{"formula": "W3TaS7Se", "sg": "P3m1, trigonal", "case": "biaxially strained by -1.5% in the (0001) plane", "xc": "rev-vdW-DF2", "atomic volume [Å³ per atom]": 18.3}
{"formula": "alpha-MgH2", "case": "under an applied pressure of 16 GPa", "xc": "vdW-DF-C09", "calculated electronic band gap [eV]": 3.67}
{"formula": "bcc W", "experimental value": "C44 153 GPa (single crystal), Poisson's ratio 0.27 (298 K, typical handbook value, wrought metal), longitudinal speed of sound 5.18 km/s (ultrasonic), transverse speed of sound 2.884 km/s (300 K, isotropic average from single-crystal elastic constants), Debye temperature 405 K", "xc": "PBE", "elastic stiffness constant C44 [GPa]": 145.3, "ν (Hill average)": 0.290, "polycrystalline longitudinal sound velocity [km s⁻¹]": 5.159, "polycrystalline shear wave velocity [km s⁻¹]": 2.807, "ΘD (elastic) [K]": 369.1}
{"formula": "Ir2RuSi6", "sg": "P-3m1, trigonal", "xc": "MACE-MPA-0 (machine-learned potential)", "bulk elastic modulus [GPa]": 181}
{"formula": "Al5GaPAs5", "sg": "P3m1, trigonal", "case": "biaxially strained by -0.75% in the (0001) plane", "xc": "SevenNet-l3i5 (machine-learned potential)", "energy difference ΔE with respect to the unstrained lattice [meV/atom]": 0.545, "average in-plane stress (σxx + σyy)/2 (tensile > 0) [GPa]": -0.645}
{"formula": "ordered MgS0.5Se0.5", "sg": "R3m, rhombohedral", "xc": "PBEsol", "frequency of the lowest Γ-point optical mode (negative values denote imaginary frequencies) [cm^-1]": 65.43}
{"formula": "Cd6S2Se3Te", "sg": "P31m, trigonal", "case": "-1.2% uniaxial deformation along [0001]", "xc": "PBEsol", "atomic volume [Å³ per atom]": 27.8}
{"formula": "HgRb4P2", "sg": "R-3m, rhombohedral", "xc": "LDA", "harmonic mean of the directional hole effective masses [m0]": 1.698}
{"formula": "MnMgS2", "sg": "Cm, monoclinic", "xc": "SCAN", "remark": "not the ground state", "maximum site-projected spin moment [Bohr magnetons]": 4.430}
{"formula": "NaCl-type LuN", "case": "(001) biaxial strain, ε∥ = +1.6%, ε⊥ = 0", "xc": "PET-OMat-S (machine-learned potential)", "energy difference ΔE with respect to the unstrained lattice [meV/atom]": 8.414, "average in-plane stress (σxx + σyy)/2 (tensile > 0) [GPa]": 6.108}
{"formula": "Ti2WNbO8", "sg": "Pm, monoclinic", "xc": "PBEsol", "D(E) averaged from about 0.4 eV below to about 0.4 eV above EF [states/eV per atom]": 0.430}
{"formula": "ferroelectric LiNbO3", "sg": "R3c", "case": "+1% uniaxial strain along [1-100], other dimensions held", "xc": "PBE", "nearest-neighbor distance averaged over all atoms [Å]": 1.925, "smallest first-neighbour distance of oxygen [Å]": 1.881, "longest O bond length in the first coordination shell [Å]": 2.283}
{"formula": "NiCo", "sg": "Imma, orthorhombic", "xc": "PBEsol", "atomic volume [Å³ per atom]": 10.4}
{"formula": "CdPb3SSe3", "sg": "R3m, rhombohedral", "case": "biaxially strained by -1% in the (0001) plane", "xc": "PBE", "atomic volume [Å³ per atom]": 27.7}
{"formula": "ordered NaBiS1.5Se0.5", "sg": "Imm2, orthorhombic", "case": "-2.4% uniaxial deformation along [010]", "xc": "PBE", "longest Na bond length in the first coordination shell [Å]": 3.226, "average lateral strain [%]": 0.490}
{"formula": "Be3Na2S4", "sg": "P-6m2, hexagonal", "case": "(0001) biaxial strain, ε∥ = +2.4%, ε⊥ = 0", "xc": "PBEsol", "nearest-neighbor distance averaged over all atoms [Å]": 2.244, "smallest first-neighbour distance of sulfur [Å]": 2.031, "longest S bond length in the first coordination shell [Å]": 2.078}
{"formula": "SnCe3O8", "sg": "C2/m, monoclinic", "xc": "HSE03", "calculated lowest direct band-gap energy E_dir [eV]": 3.161}
{"formula": "Nb2Pb3O8", "sg": "C2, monoclinic", "xc": "PBE", "formation energy [eV per atom]": -1.96}
{"formula": "PbBeF4", "sg": "Pnma, orthorhombic", "case": "under an applied pressure of 1 GPa", "experimental value": "PbBeF4 (Pnma) at ambient pressure: volume 12.91 Å³/atom (diffraction)", "xc": "rev-vdW-DF2", "atomic volume [Å³ per atom]": 13.9}
{"formula": "Li2NbSbO6", "sg": "R-3", "case": "on the lattice of Li2NbBiO6", "xc": "SevenNet-l3i5 (machine-learned potential)", "frequency of the lowest Γ-point optical mode (negative values denote imaginary frequencies) [cm^-1]": 139.9}
{"formula": "ordered Rb0.4K0.6Cl", "sg": "C2/m, monoclinic", "xc": "PBEsol", "remark": "doubtful", "harmonic mean of the directional hole effective masses [m0]": 1.352}
{"formula": "Cd2SbCl", "sg": "P3m1, trigonal", "xc": "PET-OMat-S (machine-learned potential)", "frequency of the lowest Γ-point optical mode (negative values denote imaginary frequencies) [cm^-1]": 39.61}
{"formula": "SnSi2O6", "sg": "C222, orthorhombic", "case": "under an applied pressure of 2 GPa", "xc": "PBE", "calculated electronic band gap [eV]": 3.49}
{"formula": "Mn3O4", "sg": "Fdd2, orthorhombic", "xc": "PBEsol", "remark": "doubtful", "harmonic mean of the directional hole effective masses [m0]": 3.334}